At the DFT (LDA) level, the (100) facet of YRuZn2 in I4/mmm, #139 (8.0 Å thin film) shows an electron work function of 3.9 eV.
At the optPBE-vdW level, a sheet of CoPtSe4 in P2/m (2 layers) shows a cleaving energy of 0.6 J/m2.
At the hybrid DFT (HSE06) level, Ni_Pt in PtAuAgZn in P4mm, #99 (1 of 8 replaced) shows a density of states within about 0.4 eV of the Fermi energy of 0.244 states/eV per atom.
At the SevenNet-l3i5 (machine-learned potential) level, the (001) facet of AuAl8 in I4/mmm, #139 (6.0 Å thin film) shows a γ_surf of 0.7 J/m2.
At the HSE06+D3 level, a nanosheet of TiCl2 in Fmm2, #42 (4-layer-thick film) shows a theoretical band gap Eg of 1.3 eV.
At the DFT (r2SCAN) level, Ba2LaRh in P4/nmm shows a unit-cell parameter a of 4.164 Å and a lattice constant c of 20.01 Å.
At the DFT (r2SCAN) level, In2Bi3Sb in P-6m2, #187 shows a D_calc of 8.875 g/cm3, an average nearest-neighbor distance of 3.238 Å, an average distance d_avg from Bi to the 11 nearest atoms of 3.493 Å and an average distance d_avg from Sb to the 11 nearest atoms of 3.486 Å.
At the DFT (r2SCAN) level, TaMo10 in C2/m, #12 shows a volume per atom of 16 A^3/atom.
At the DFT (r2SCAN) level, the (100) facet of AuAsTe in C2/m, #12 (5.7 Å thin film) shows a γ_surf of 0.2 J/m2.
According to DFT (PBEsol), CoPt4Ni in P4/mmm has a density of states within about 0.2 eV of the Fermi energy of 1.234 states/eV per atom, a spin polarization near EF of -45.57 %, a Hill shear modulus of 108.9 GPa, a VRH Young's modulus of 287.3 GPa, a second-order elastic constant C11 of 460.5 GPa and a second-order elastic constant C12 of 142.4 GPa.
At the DFT (PBEsol) level, Mn substituting for Ir in NbIr in P4/mmm (1 in 16) shows a substitution energy E_sub of 1.5 eV.
According to DFT (PBEsol), Ga2NP in Cm, #8 has a density of states within about 0.4 eV of the Fermi energy of 0.031 states/eV per atom.
At the DFT (r2SCAN) level, SrPd2As2P2 in Immm, #71 shows a volume per atom of 21 A^3/atom.
At the DFT (LDA) level, neutral Te_Se in MgHgSeTe in Pmm2, #25 (vs. pure elements, 32 atoms/cell) (remark: doubtful: it includes the strain energy of another functional's geometry) shows a defect formation enthalpy ΔHf of 0.3 eV.
At the DFT (PBEsol) level, the (100) surface of Cu2GaAsSe4 in I-42m (5.7 Å film) shows a γ_surf of 0.5 J/m2.
At the HSEsol+SOC level, Ni5Pd3Cu4Sn4 in Pmmm, #47 shows a theoretical band gap Eg of 0.0 eV.
According to DD-r2SCANH, Te_Se (site 3 of 4) in AuPSe4 in P-1, #2 (1 of 24 replaced) has a theoretical widest band gap in the vicinity of the Fermi level of 1.683 eV and a theoretical HOMO-LUMO energy gap ΔEHL of 1.683 eV.
Experiment gives InS (Pnnm) a volume of 23.29 Å³/atom (diffraction). At the BEEF-vdW level, InS in C2/m, #12 shows a volume per atom of 29 A^3/atom.
At the hybrid DFT (HSE06) level, neutral N_i in Ti3TaAl2N2 in P3m1, #156 (vs. pure elements, 32 atoms/cell) (remark: doubtful: it includes the strain energy of another functional's geometry) shows a defect formation enthalpy ΔHf of -0.9 eV.
At the DFT (r2SCAN) level, the (101) facet of Nb2MoGa2 in P4/mbm, #127 (7.8 Å thin film) shows an average nearest-neighbor distance of 2.580 Å, a film thickness (nucleus to nucleus) of 7.221 Å and a shortest interatomic distance of 2.466 Å.
According to PET-OMat-S (machine-learned potential), Zr3TiFe2As3 in Amm2, #38 has a Hill shear modulus of 75.26 GPa, a VRH Young's modulus of 191.6 GPa, a highest zone-center phonon frequency of the computed cell of 313.9 cm-1, a mixing enthalpy with respect to Amm2 Ti4Fe2As3 and Amm2 Zr4Fe2As3 of -58.15 meV atom⁻¹, an isotropic Poisson ratio (VRH) of 0.273 and an aggregate compressional wave velocity VP of 5.720 km/s.
According to DFT (PBEsol), the (10-10) facet of HfCrP in P-62m, #189 (22.7 Å thin film) has an electron work function of 4.0 eV.
At the hybrid DFT (HSE06) level, a nanosheet of AsP5 shows a theoretical widest band gap in the vicinity of the Fermi level of 1.663 eV and a theoretical HOMO-LUMO energy gap ΔEHL of 1.663 eV.
At the HSE12s level, the (0001) facet of RhCu2 in P-3m1, #164 (18.8 Å thin film) (remark: doubtful: it includes the strain energy of another functional's geometry) shows a γ_surf of 1.4 J/m2.